Computed values

Within DFT-r2SCAN, V_{Rh} (q = 0) in Rh3Co [P6_3/mmc] (Co-rich case, periodic cell with 24 atoms) is found to have an energy of formation of 1.87 eV.

GeSi3C3Sn [C2] was studied in DFT-PBEsol, where its theoretical E_gap (HOMO-LUMO) equals 0.199 eV and its theoretical width of the largest electronic gap close to E_F equals 0.287 eV.

Zr5GaCd2 [I4/mcm] was studied in DFT-PBEsol, where its atomic volume equals 20.6 Å^3/atom.

InGaAsSb [P222_1] was studied in optPBE-vdW (remark: doubtful: it includes the strain energy of another functional's geometry), where its ΔH_f equals -0.15 eV atom⁻¹.

HgInCl [I4/mmm] was studied in r2SCAN+rVV10, where its ΔH_f equals -0.64 eV atom⁻¹.

Within HISS, Sc_{Y} in BaY2S3 [P-3m1] (site fraction 1/8) is found to have a mean density of states in a window of roughly ±0.4 eV centred on E_F of 0.328 states/eV per atom.

Within DFT-HSE06, the (001) face of Cu2ZrS3 [C2/m] (thickness t = 12.8 Å) is found to have a surface energy per unit area of 0.35 J/m².

B1 CaPo was studied in DFT-HSE06, where its lattice parameter along the a axis equals 6.539 Å, its volumetric mass density equals 5.917 g/cm³, its average nearest-neighbor distance equals 3.269 Å and its Po–neighbour distance averaged over the 6 closest atoms equals 3.269 Å. Experimentally, it has a = 6.514 Å (295 K) and a density of 6.04 g/cm³ (halite type).

Within DFT-r2SCAN, Ta_{Sr} (next to 6 Ba and 8 Sr) in Ba3Sr4 [I4/mmm] (site fraction 1/20) is found to have a mean density of states in a window of roughly ±0.4 eV centred on E_F of 1.513 states/eV per atom.

The (0001) face of ZrCu3 [P6_3/mmc] (thickness t = 4.2 Å) was studied in DFT-r2SCAN, where its work function φ equals 4.12 eV.

Cu4CdHgSn2Te8 [Amm2] was studied in DFT-PBEsol, where its ΔE_mix vs. I-42m Cu2CdSnTe4 and I-42m Cu2HgSnTe4 equals -0.049 meV/atom.

Within DFT-PBEsol, a neutral Au vacancy (site 2 of 3) in Sr2Au4AlSn3 [P-4m2] (30-atom cell, from the pure elements) is found to have an energy of formation of 0.96 eV.

Within rMS-RPBEl, As_{S} (next to 1 Hf and 2 Zr) in HfZr3S4Se4 [P3] (site fraction 1/12) (remark: doubtful: it includes the strain energy of another functional's geometry) is found to have an energy of substitution of 2.54 eV.

Within DFT-r2SCAN, P substituting for O (site 2 of 2) in orthorhombic LaGaO3 [Pnma] (1 in 24) is found to have a total spin magnetic moment of the cell of 1 μ_B and a highest spin magnetic moment among all atomic sites of 0.393 μ_B.

Within DFT-PBEsol, Zn_{i} (q = 0) in La2Pd3ZnGe4 [P-4m2] (30-atom host supercell) is found to have a mean density of states in a window of roughly ±0.4 eV centred on E_F of 0.377 states/eV per atom.

Within LC-ωPBE, V_{Br} (q = 0) (2-fold site) in K2RuBr6 [C2/m] (36-atom host supercell) (remark: doubtful) is found to have a theoretical width of the largest electronic gap close to E_F of 5.446 eV and a theoretical E_gap (HOMO-LUMO) of 5.446 eV.

Within DFT-r2SCAN, the (11-20) face of InAl3N2P2 [P3m1] (thickness t = 8.8 Å) is found to have an ionization energy of 4.86 eV.

Within DFT-PBEsol, Zn_{V} (q = 0) (7-fold site) in ZnV2O6 [Amm2] (36 atoms per supercell, pure elements as reference) is found to have an energy of formation of 9.55 eV.

Y3AgCu2 [P4/mmm] was studied in DFT-r2SCAN, where its mean density of states in a window of roughly ±0.2 eV centred on E_F equals 0.555 states/eV per atom.

Within DFT-PBEsol, the (110) face of TaW5 [C2/m] (thickness t = 12.0 Å) is found to have a surface energy per unit area of 4.05 J/m².

Within DFT-PBEsol, ScRh4 [I4/m] is found to have a ΔH_f of -0.41 eV atom⁻¹.

Within HISS, the (100) face of BeZnGe2As4 [I-4] (thickness t = 13.8 Å) is found to have a theoretical band gap of 1.58 eV.

Within WC, Mg2C [Fm-3m] is found to have a directionally averaged hole effective mass (harmonic mean) of 0.339 m_e, a Voigt–Reuss–Hill shear modulus of 82.73 GPa, an isotropic Young's modulus in the Voigt–Reuss–Hill (VRH) scheme of 192.2 GPa, a c11 of 284.3 GPa, a c12 of -0.30 GPa and a c44 of 56.62 GPa.

The (11-20) surface of Sr2Au2PAs [P-6m2] (4.4 Å film) was studied in r2SCAN+SOC (remark: doubtful: it includes the strain energy of another functional's geometry), where its surface energy per unit area equals 0.85 J/m².

The (110) face of Au7Ag2In2 [C2/m] (thickness t = 12.4 Å) was studied in HISS (remark: doubtful: the cells may differ in a second way, such as a distortion that only some of them made, so their differences needn't come from the stated change), where its mean density of states in a window of roughly ±0.2 eV centred on E_F equals 0.320 states/eV per atom.

A neutral Yb vacancy in YbPd2Si2 [I4/mmm] (25-atom cell, from the pure elements) was studied in revTPSS (remark: doubtful: it includes the strain energy of another functional's geometry), where its energy of formation equals 4.27 eV.

Within DFT-r2SCAN, As substituting for Si in Ta2RuSi2 [C2/m] (1 in 12) is found to have an energy of substitution of 1.16 eV.

The (100) face of BiSO [I4/mmm] (thickness t = 5.9 Å) was studied in SOGGA, where its theoretical band gap equals 0.00 eV.

CdZn3Se2Te2 [R3m] was studied in PET-OMat-S (machine-learned potential), where its Voigt–Reuss–Hill shear modulus equals 20.22 GPa, its isotropic Young's modulus in the Voigt–Reuss–Hill (VRH) scheme equals 52.66 GPa, its c11 equals 75.80 GPa, its c12 equals 30.63 GPa, its c13 equals 25.41 GPa and its c33 equals 85.46 GPa.

Within DFT-r2SCAN, the (11-20) face of Ca2Ni3CuSi2 [P3m1] (thickness t = 9.9 Å) is found to have a mean density of states in a window of roughly ±0.2 eV centred on E_F of 0.560 states/eV per atom.

The (110) face of Cu2CdSiS2Te2 [Fmm2] (thickness t = 8.6 Å) was studied in DFT-r2SCAN, where its surface energy per unit area equals 0.51 J/m².

The (010) face of LaScNiS3 [P2_1/m] (thickness t = 5.6 Å) was studied in DFT-HSE06, where its E_vac − E_CBM equals 3.61 eV.